DFT results

With PBE, we obtain for PbSi4Ge5 (I-4m2) ((001)-plane biaxial strain: +1%) a volume of 24.2 Å³/atom.
Calculations on CaMgBiF (P4/nmm) with PBEsol yield a volume of 21.9 Å³/atom.
Calculations on AlInGa2Sb4 (P-4m2) ((100)-plane biaxial strain: -1%) with AM05 yield a volume of 30.3 Å³/atom.
Calculations on HfZr2S6 (P-3m1) ((10-10)-plane biaxial strain: -2.4%) with PET-MAD-S 1.6 (machine-learned potential) yield a volume of 18.8 Å³/atom.
Calculations on CsCl-type TaMo ((111)-plane biaxial strain: +1.5%) with SevenNet-l3i5 (machine-learned potential) yield a volume of 17.1 Å³/atom.
With PBE, we obtain for Al4PAs3 (Amm2) ((001)-plane biaxial strain: -0.8%) a volume of 22.6 Å³/atom.
Calculations on AlGaB2N4 (Amm2) (-2% uniaxial strain along [001]) with r2SCAN yield a volume of 8.2 Å³/atom.
Calculations on SiGe2 (P-6m2) with PBE yield a volume of 22.6 Å³/atom.
With SevenNet-0 (machine-learned potential), we obtain for Zr5Ge3 (P6_3/mcm) (uniaxial strain ∥ [0001]: +2%) a volume of 20.3 Å³/atom.
With PET-OMat-S (machine-learned potential), we obtain for GeSnSSe (R3m) (+1% biaxial strain in the (0001) plane) a volume of 24.8 Å³/atom.
With PBEsol, we obtain for Hf3Si3N8 (P31c) a volume of 13.3 Å³/atom.
Experiment gives Au (Fm-3m) at ambient pressure a volume of 16.96 Å³/atom (diffraction). Calculations on face-centered cubic gold (under 7.5 GPa pressure) with r2SCAN yield a volume of 16.8 Å³/atom.
With PBE, we obtain for SnSiC2 (P-4m2) a volume of 13.3 Å³/atom.
When BaSeO4 (Pnma) is measured, the volume is 15.63 Å³/atom (293 K, diffraction). Calculations on barium selenate (F-43m) with PBE yield a volume of 19.4 Å³/atom.
With PBEsol, we obtain for Li5NCl2 (R-3m) (uniaxial strain ∥ [1-100]: -0.75%) a volume of 13.3 Å³/atom.
Calculations on PbSi5Ge6 (Cm) with PBEsol yield a volume of 22.8 Å³/atom.
Experimentally, unstrained InPS4 (I-4) has a volume of 23.87 Å³/atom (diffraction). Calculations on InPS4 (I-4) (uniaxial strain ∥ [100]: +3%) with PBE yield a volume of 26.5 Å³/atom.
As measured, NbRu (P4/mmm) at ambient pressure has a volume of 15.88 Å³/atom (diffraction). With PBEsol, we obtain for NbRu (P4/mmm) (at 5 GPa) a volume of 15.1 Å³/atom.
In experiments on Zr2Ni (I4/mcm), the volume is 18.32 Å³/atom (diffraction). Calculations on Zr2Ni (I4/mcm) with PBEsol yield a volume of 17.7 Å³/atom.
With SevenNet-l3i5 (machine-learned potential), we obtain for Ge3Si5 (Cm) (under 2 GPa pressure) a volume of 21.1 Å³/atom.
With MACE-MPA-0 (machine-learned potential), we obtain for CdZnSiGeO6 (R3) a volume of 11.4 Å³/atom.
In the lab, unstrained GaAs (F-43m) shows a volume of 22.59 Å³/atom (diffraction). Calculations on wurtzite GaAs (P63mc) (+2% biaxial strain in the (10-10) plane) with GFN1-xTB (tight binding) yield a volume of 24.7 Å³/atom.
In experiments on unstrained BaTiO3 (R3m), the volume is 12.84 Å³/atom (diffraction). Calculations on rhombohedral barium titanate (uniaxial strain ∥ [0001]: -2%) with PBE yield a volume of 13.3 Å³/atom.
Calculations on LaYCo6Sn4 (P6/mmm) with PET-OMat-S (machine-learned potential) yield a volume of 17.9 Å³/atom.
As measured, HCrO2 (Pmn21) has a volume of 7.70 Å³/atom (diffraction). With PBEsol, we obtain for HCrO2 (Pm) a volume of 8.3 Å³/atom.
Calculations on RhCo (R-3m) ((0001)-plane biaxial strain: -1.5%) with CHGNet 0.3.0 (machine-learned potential) yield a volume of 12.6 Å³/atom.
Calculations on HfZr3O8 (I-42m) ((001)-plane biaxial strain: -1.2%) with PBE yield a volume of 11.3 Å³/atom.
With SevenNet-0 (machine-learned potential), we obtain for HfTi2Nb2N5 (R3m) (uniaxial strain ∥ [11-20]: -3%) a volume of 10.6 Å³/atom.
Calculations on ZrOTe (F-43m) with WC yield a volume of 21.0 Å³/atom.
With PET-MAD-S 1.6 (machine-learned potential), we obtain for TaNbMoP3 (Amm2) (uniaxial strain ∥ [100]: -2%) a volume of 15.2 Å³/atom.
With PET-OMat-S (machine-learned potential), we obtain for PbCdSSe (P4/mmm) a volume of 25.6 Å³/atom.
In the lab, Al (Fm-3m) shows a volume of 16.41 Å³/atom (diffraction). Calculations on hcp Al (P63/mmc) with MEAM (force field) yield a volume of 16.7 Å³/atom.